At the DFT (LDA) level, Al$_{2}$InSc$_{2}$N$_{5}$ (#107) shows a calculated E$_{g}$ of 0.58 eV.

At the DFT-HSE06 level, zircon (ZrSiO$_{4}$) (+2% isotropic strain within the (110) plane) shows a calculated E$_{g}$ of 6.34 eV. In experiments on unstrained ZrSiO4 (body-centred tetragonal, I41/amd), the band gap is 6.5 eV (approximate).

At the PBEsol+D3 level, Al$_{3}$GaN$_{4}$ (#156) shows a calculated E$_{g}$ of 3.46 eV. In the lab, Al3GaN4 (alloy, P63mc) shows a band gap of 5.2 eV (film, doped, 295 K, photoluminescence).

At the DFT (LDA) level, Pt3Ga (Pm-3m) (on the lattice of Pt3Pb) shows a calculated E$_{g}$ of 0.00 eV.